Simulation summary

Neutral Sn on the Sb site (site 2 of 4) in Au4In3SnSb4 [#8] (36-atom cell, chemical potentials of the pure elements) was studied in BEEF-vdW (remark: doubtful: it includes the strain energy of another functional's geometry), where its defect formation enthalpy ΔHf equals -0.37 eV. Within r2SCAN, the (100) surface of Hf2In5 [P4/mbm] (15.3 Å film) is found to have a WF of 3.84 eV. Within r²SCAN+rVV10, a Cd-for-Al substitution (site 3 of 3) in Sc2InAl3N6 [#25] (1 of 12 replaced) (remark: doubtful: it includes the strain energy of another functional's geometry) is found to have a substitution energy E_sub of 5.63 eV. Within PBEsol, a neutral vacancy on the Ta sublattice (site 1 of 2) in NaSr2Ta3O9 [#164] (30-atom cell, chemical potentials of the pure elements) is found to have a defect formation enthalpy ΔHf of 5.74 eV. The (110) surface of CdBiS2Cl [C2/m] (11.3 Å film) was studied in PBEsol, where its surface energy per unit area equals 0.34 J m-2. A Zn-for-Tl substitution in TlBr [#194] (1 of 18 replaced) was studied in HSE06 (remark: doubtful: it includes the strain energy of another functional's geometry), where its substitution energy E_sub equals 1.65 eV. Within PBEsol, the NbCrTe5 (001) surface [#11] (t_film = 20.1 Å) is found to have a net spin moment of 0.42 μB/atom. Within LDA, TaMoS4 [Pmma] is found to have a ΔEf of -1.16 eV atom⁻¹. Within HSE06, Ge substituting for Ga in InGaS3 [P61] (1 in 6) is found to have a calculated widest gap in the density of states around EF of 2.332 eV and a calculated energy gap between occupied and unoccupied states of 0.000 eV. In experiments on undoped InGaS3 (P61), the band gap is 2.73 eV (imaging spectroscopic ellipsometry). Within r2SCAN, SrSeO3 [#11] is found to have a lattice parameter a of 4.469 Å, a unit-cell parameter b of 5.487 Å, a c lattice constant of 6.555 Å, a ρ_calc of 4.642 g cm⁻³, an avg. NN distance rNN of 1.891 Å and a conventional unit-cell parameter β of 107.2 degrees. Experimentally, SrSeO3 (P21/m) has a = 6.57, b = 5.475, c = 4.455 Å (295 K, combined X-ray and neutron powder diffraction, on the paper's own axes). Within HSE12s, the SrZn2AlSi (100) surface [#107] (t_film = 8.5 Å) is found to have a calculated band gap of 0.00 eV. VSnS2Se2 [P-3m1] was studied in r²SCAN+rVV10, where its D(E) averaged from about 0.4 eV below to about 0.4 eV above EF equals 0.316 states/eV per atom, its degree of spin polarisation around EF equals 82.51 % and its maximum local spin moment equals 1.374 Bohr magnetons. An As-for-Te substitution in Ag2In2S3Te [#5] (x_As = 20%) was studied in HSE06, where its calculated widest gap in the density of states around EF equals 0.719 eV, its calculated energy gap between occupied and unoccupied states equals 0.719 eV, its total magnetization of the cell equals 1 Bohr magnetons and its maximum local spin moment equals 0.379 Bohr magnetons. the Fe4PtNi (110) surface [#47] (t_film = 4.2 Å) was studied in r2SCAN (remark: doubtful), where its D(E) averaged from about 0.2 eV below to about 0.2 eV above EF equals 0.789 states/eV per atom, its degree of spin polarisation around EF equals -54.01 % and its maximum local spin moment equals 3.198 Bohr magnetons. the GeSi2 (100) surface [#11] (H-terminated 11.0 Å slab) was studied in HISS, where its electron affinity equals 3.35 eV. Within HSE06, S substituting for Cl in a sheet of MnSn2O2Cl2 (1 in 10) (remark: not the ground state) is found to have an electron affinity of 5.03 eV.